Cs3CeBi2Se6 (C2/m, #12); r2SCAN+rVV10; volume per atom: 34.0 Å^3/atom
triclinic Na4P4O12·4H2O; DFT (r2SCAN); volume per atom: 11.4 Å^3/atom; vs measured: volume 11.60 Å³/atom (diffraction)
Y2Rh3PdGe4 (P-4m2, #115); DFT (r2SCAN); volume per atom: 17.7 Å^3/atom
Rb4Sc3UTe8 (R-3m, #166); r2SCAN+rVV10; volume per atom: 35.0 Å^3/atom
CaNiIn (C2/m, #12); DFT (r2SCAN); volume per atom: 21.9 Å^3/atom
Rb2KAcF8 (I-4m2, #119); DFT (r2SCAN); volume per atom: 19.8 Å^3/atom
Rh4ZnIn3 (P4/mmm, #123); DFT (r2SCAN); volume per atom: 15.6 Å^3/atom
SrAgSb (P21/m); r2SCAN+rVV10; volume per atom: 26.9 Å^3/atom; vs measured: SrAgSb (P63/mmc): volume 27.93 Å³/atom (diffraction)